{"formula": "ordered TaAs0.25P0.75", "sg": "No. 8", "xc": "PET-OMat-S (machine-learned potential)", "highest phonon frequency at q = 0 for the cell used in the calculation [cm⁻¹]": 398.8}
{"formula": "TaInO4", "sg": "No. 14", "xc": "DFT-r2SCAN", "highest phonon frequency at q = 0 for the cell used in the calculation [cm⁻¹]": 852.0}
{"formula": "KInI2", "sg": "R3m", "xc": "DFT-PBEsol", "highest phonon frequency at q = 0 for the cell used in the calculation [cm⁻¹]": 112.8}
{"formula": "Ba2S3", "sg": "P-1", "xc": "DFT-r2SCAN", "highest phonon frequency at q = 0 for the cell used in the calculation [cm⁻¹]": 261.2}
{"formula": "ordered MgTe0.75S0.25", "sg": "No. 8", "xc": "DFT-HSE06", "highest phonon frequency at q = 0 for the cell used in the calculation [cm⁻¹]": 308.7, "E_mix (ref. MgTe and MgS, both P63mc) [meV/atom]": 40.70}
{"formula": "CaAl2S4", "sg": "Cccm", "xc": "DFT-r2SCAN", "highest phonon frequency at q = 0 for the cell used in the calculation [cm⁻¹]": 525.4}
{"formula": "Ba3Br2Cl4", "sg": "Amm2", "xc": "r2SCAN+D3(BJ)-ATM", "highest phonon frequency at q = 0 for the cell used in the calculation [cm⁻¹]": 205.1, "E_mix (ref. BaBr2 and BaCl2, both P-62m) [meV/atom]": 37.67}
{"formula": "Ga3Ru", "sg": "No. 136", "xc": "PET-OMat-S+D3(BJ) (machine-learned potential)", "highest phonon frequency at q = 0 for the cell used in the calculation [cm⁻¹]": 313.6}
{"formula": "FeO", "sg": "No. 36", "case": "in the unit cell of MnO", "xc": "DFT-r2SCAN", "highest phonon frequency at q = 0 for the cell used in the calculation [cm⁻¹]": 448.8, "largest single-site spin moment (m_max) [Bohr magnetons]": 3.375, "measured": "FeO (Fm-3m): ordered moment 4.03 μB (for Fe, for the composition Fe₀.₉₉O, at 8 K, by neutron diffraction, on a powder)"}
{"formula": "CsBrCl", "sg": "No. 12", "xc": "PET-MAD-S 1.6 (machine-learned potential)", "highest phonon frequency at q = 0 for the cell used in the calculation [cm⁻¹]": 253.4}
{"formula": "beta-tin Ge", "xc": "GFN1-xTB (tight binding)", "highest phonon frequency at q = 0 for the cell used in the calculation [cm⁻¹]": 106.8}
{"formula": "ordered Mg0.5Cd0.5Se", "sg": "No. 115", "xc": "DFT-r2SCAN", "highest phonon frequency at q = 0 for the cell used in the calculation [cm⁻¹]": 288.4, "E_mix (ref. MgSe and CdSe, both F-43m) [meV/atom]": 1.593}